Calculated properties

r²SCAN predicts that Pd6In3Ti2Ga (space group Cmmm) has a volume of 16.4 Å^3/atom.
MS-B86bl gives Pb4SSe3 (space group R-3m) (remark: doubtful: it includes the strain energy of another functional's geometry) an E_f of -0.46 eV per atom.
PBEsol predicts that Ti3Nb2Au (space group P4/mmm) (remark: without LO-TO splitting) has a highest Γ-point phonon frequency of 248 cm⁻¹.
r2SCAN+D3(BJ)-ATM predicts that ScGaN2 (space group P1) has an average high-frequency dielectric constant of 5.998 and a direction-averaged n(0) of 2.449.
PET-MAD-S 1.6 (machine-learned potential) predicts that Rb2K3NaF6 (space group C2) has a volume of 19.8 Å^3/atom.
PET-OMat-S (machine-learned potential) predicts that HfTiMoPd (space group P4mm) has a stiffness matrix element C44 of 43.22 GPa, a VRH Poisson's ratio of 0.354, a polycrystalline longitudinal sound velocity of 4.589 km/s, a transverse sound velocity vt of the polycrystalline aggregate of 2.181 km/s and a Debye temperature from elastic constants of 283.8 K.
PBEsol predicts that Na4CaSb2 (space group R-3m) has a Debye temperature from elastic constants of 232.3 K.
r2SCAN+D3(BJ)-ATM predicts that Au2SiS3 (space group Cmc21) has a me* of 0.44 m0.
r²SCAN predicts that LaYTa2O8 (space group P2) ((001) biaxial strain, ε = -2.4%) has a volume of 12.7 Å^3/atom.
r²SCAN gives Mg2CdTe2Se (space group Cmc21) an average nearest-neighbor distance around Se (CN = 4) of 2.628 Å.
vdW-DF2 gives Na2LiVS2Se2 (space group P2) (remark: doubtful) a reciprocal of the direction-averaged inverse hole effective mass of 2.826 m0.
Experimentally, Ge3Si7 (alloy, Fd-3m) has a highest zone-centre phonon of 499 cm⁻¹ (film, Raman). PBEsol gives Ge3Si7 (space group R3m) ((0001) biaxial strain, ε = +0.75%) (remark: without LO-TO splitting) a highest Γ-point phonon frequency of 488 cm⁻¹.
LDA predicts that Cu2InCoSe4 (space group I-42m) (remark: doubtful: it includes the strain energy of another functional's geometry) has an E_f of -0.20 eV per atom.
HSE06 predicts that NaAgHgGeSSe3 (space group P1) has a volume of 26.8 Å^3/atom.
PBEsol predicts that FeRh3Al2 (space group P4/mmm) (-3% uniaxial deformation along [100]) has an electronic DOS in a window of about ±0.2 eV centered on the Fermi energy of 0.489 states/eV per atom, an electron spin polarization in an energy window around EF of -60.69 %, a largest local spin magnetic moment μ_spin of 3.143 μB, an energy difference ΔE with respect to the unstrained lattice of 8.581 meV atom⁻¹ and a uniaxial stress (+ tensile, − compressive) of -7.479 GPa.
WC gives Rb4Br3I (space group Cmmm) (remark: doubtful: it includes the strain energy of another functional's geometry) an E_f of -1.80 eV per atom.
PBEsol gives YIn2BiSeS3 (space group Pm) (remark: without LO-TO splitting) a highest Γ-point phonon frequency of 244 cm⁻¹.
HSE06 predicts that ScLuO3 (space group P-6m2) has a calculated Eg (direct) of 3.643 eV.
HISS predicts that TaPt6Sn (space group P4/mmm) has an electronic DOS in a window of about ±0.2 eV centered on the Fermi energy of 0.335 states/eV per atom.
HSE06 predicts that Hf2PbSiO8 (space group Cmm2) has a calculated Eg (direct) of 2.919 eV.
PBEsol gives BaAl2S2Se2 (space group Cccm) a lowest ω_opt(Γ) (< 0 if imaginary) of 34.65 cm⁻¹, an average high-frequency dielectric constant of 5.025, an orientation-averaged phonon thermal conductivity at 300 K of 2.350 W/mK, an isotopically pure lattice thermal conductivity κ_pure at 300 K, averaged over x, y and z of 2.374 W/mK and a direction-averaged n(0) of 2.242.
OFR2 predicts that L10 NiPd has a net magnetization of 0.56 μ_B/atom.
HISS predicts that Cs2TeBr4I2 (space group I4/mmm) has a volume of 41.0 Å^3/atom.
LDA (VWN) gives Lu2In2GaN5 (space group R-3m) a calculated Eg (direct) of 1.248 eV.
r²SCAN gives MnCo2Sn3 (space group Cmmm) ((100) biaxial strain, ε = -1%) an electronic DOS in a window of about ±0.2 eV centered on the Fermi energy of 0.570 states/eV per atom, an electron spin polarization in an energy window around EF of -2.50 %, a largest local spin magnetic moment μ_spin of 3.403 μB, an energy difference ΔE with respect to the unstrained lattice of 2.262 meV atom⁻¹ and an average of the two in-plane principal stresses (tension taken as positive) of -2.060 GPa.
PBEsol predicts that Sb3GaN2As2 (space group Cmm2) (remark: without LO-TO splitting) has a highest Γ-point phonon frequency of 540 cm⁻¹.
mTASK predicts that ScAl2N3 (space group Imm2) has a calculated bandgap of 3.90 eV.
r2SCAN-L predicts that SrPdAl3 (space group I4mm) has a volume of 20.8 Å^3/atom.
LAK predicts that 2H-niobium(IV) sulfide (+6.75% shear deformation between [1-100] and [0001]) has an electronic DOS in a window of about ±0.2 eV centered on the Fermi energy of 0.895 states/eV per atom.
HSE06 predicts that Cs2RbAsF6 (space group Fm-3m) (+0.8% uniaxial deformation along [110]) has a calculated Eg (direct) of 5.836 eV, an energy difference ΔE with respect to the unstrained lattice of 0.099 meV atom⁻¹ and a uniaxial stress (+ tensile, − compressive) of 0.184 GPa.
PBEsol gives Sr2CuSi (space group R3m) a volume of 30.7 Å^3/atom.
r²SCAN predicts that Gd3ScC (space group Pm-3m) has a B0 of 63 GPa.